DFT results

DFT (PBEsol) gives the rocksalt hafnium monocarbide (001) surface (16.3 Å thin film) a work function of 4.23 eV. When HfC (Fm-3m) is measured, the work function is 4 eV.
SevenNet-l3i5 (machine-learned potential) gives the (100) surface of tetragonal calcium cobalt phosphide (CaCo2P2) (I4/mmm) (5.7 Å thin film) a surface energy of 1.23 J/m2.
DFT (PBEsol) gives Ag5PdSn2 (Pmm2) a volume of 17.6 Å³/atom.
PET-MAD-S 1.6 (machine-learned potential) predicts that the point defect Va(Mo)[0] (site 1 of 2) in hexagonal ordered W0.25Mo0.75N (P-6m2) (32-atom supercell, elemental reference states) has a formation energy of 0.13 eV.
DFT (PBE) predicts that the (010) surface of TaW (Cmmm) (18.5 Å film) has a surface energy of 2.72 J/m2.
DFT (PBE) gives the (110) surface of Fe2NiNO (I4mm) (7.9 Å film) a net magnetic moment of 1.47 μB/atom.
DFT (PBE) gives rhombohedral RhCo intermetallic (R-3m) a net magnetic moment of 1.21 μB/atom.
SevenNet-l3i5 (machine-learned potential) predicts that the loellingite iron diarsenide (100) surface (7.9 Å thin film) has a surface energy of 1.61 J/m2.
AM05 predicts that Pb4HfZrSn2O12 (Amm2) has a hole mass (harmonic mean over directions) of 0.650 m_e.
DFT (PBEsol) gives the trigonal In2AlAs2Sb (11-20) surface (P3m1) (4.3 Å thin film) an electron affinity of 3.70 eV.
DFT (PBEsol) gives the (001) surface of orthorhombic Ni2Cu3 intermetallic (Immm) (6.3 Å thin film) (remark: doubtful) a net magnetic moment of 0.17 μB/atom.
CHGNet 0.3.0 (machine-learned potential) predicts that rutile VO2 (P42/mnm) (remark: doubtful: it relaxed to a cell whose proportions differ from the given one's by over 8%) has a volume of 10.3 Å³/atom. In experiments on VO2 (P42/mnm), the volume is 9.77 Å³/atom (diffraction).
DFT (PBE) predicts that cubic ordered Sn0.375Si0.125Ge0.5 (P-43m) has a density of states within about 0.4 eV of the Fermi level of 0.070 states/eV per atom, a shear modulus (Hill average) of 33.16 GPa, a Young's modulus (Hill average) of 81.62 GPa, an energy of mixing from SiGe and SnGe in the F-43m structure of 32.11 meV/atom, a Poisson's ratio (Hill average) of 0.231 and a Vickers hardness (empirical estimate) of 5.007 GPa.
r2SCAN meta-GGA gives a 2D form of rhombohedral MoSeTe (R3m) (1-layer-thick film) (remark: doubtful) an electron affinity of 4.34 eV.
rigid-ion Morse (force field) predicts that the trigonal ordered Mg0.5Zn0.5O (11-20) surface (P3m1) (9.9 Å thin film) has a surface energy of 1.27 J/m2.
PBE0@PBE gives a sheet of In2TeSe (R3m) (2 layers) (remark: doubtful) an electron affinity of 4.27 eV.
DFT (PBEsol) predicts that hexagonal zirconium tungsten silicide (Zr3W2Si3) (P6_3/mcm) has a lattice constant a of 7.666 Å and a lattice constant c of 5.230 Å.
DFT (PBE) gives the (100) surface of monoclinic Fe3Co2Pt intermetallic (P2/m) (19.0 Å thin film) a mean distance to the nearest neighbour of 2.456 Å, a distance between the film's outermost nuclei of 16.90 Å and a shortest distance between two atoms of 2.340 Å.
r2SCAN meta-GGA gives monoclinic GeSi3C3Sn (Pm) a mean distance from Ge to its 4 nearest neighbours of 2.292 Å.
DFT (PBEsol) gives the point defect Cd(In) in fcc indium (1/27 substitution) a lattice constant a of 4.663 Å, a mean distance from the doped site to its 12 nearest neighbours of 3.279 Å and a change in volume per atom of -0.357 %.
revPBE+D3(BJ) predicts that rhombohedral BiSbSeTe2 (R3m) has a formation energy of -0.27 eV/atom.
DFT (PBEsol) gives cubic magnesium cadmium chromium selenide (MgCdCr4Se8) (F-43m) a bulk modulus of 74 GPa.
vdW-DF2 predicts that the orthorhombic tantala (010) surface (Cmmm) (19.7 Å thin film) has an electron affinity of 4.74 eV. In experiments on Ta2O5 (phase not stated), the electron affinity is 3.3 eV.
revPBE gives KBi2 (Fd-3m) (remark: doubtful: the k-mesh, or the interpolation on it, may be too coarse) a density of states within about 0.4 eV of the Fermi level of 0.314 states/eV per atom.